Q: What does DFT-r2SCAN give for LaBiMgSiO6 (R3)?
A: The V/N is 11.1 Å³/atom.

Task: estimate the DFT-r2SCAN result for LuScPdB3C3Bi (No. 146).
Answer: V/N 14.5 Å³/atom

Task: estimate the DFT-r2SCAN result for TcReW2 (No. 225).
Answer: V/N 15.2 Å³/atom

Q: What does DFT-r2SCAN give for hexagonal rhenium diboride?
A: The V/N is 9.1 Å³/atom.
Experiment gives ReB2 (P63/mmc) a volume of 9.08 Å³/atom (diffraction).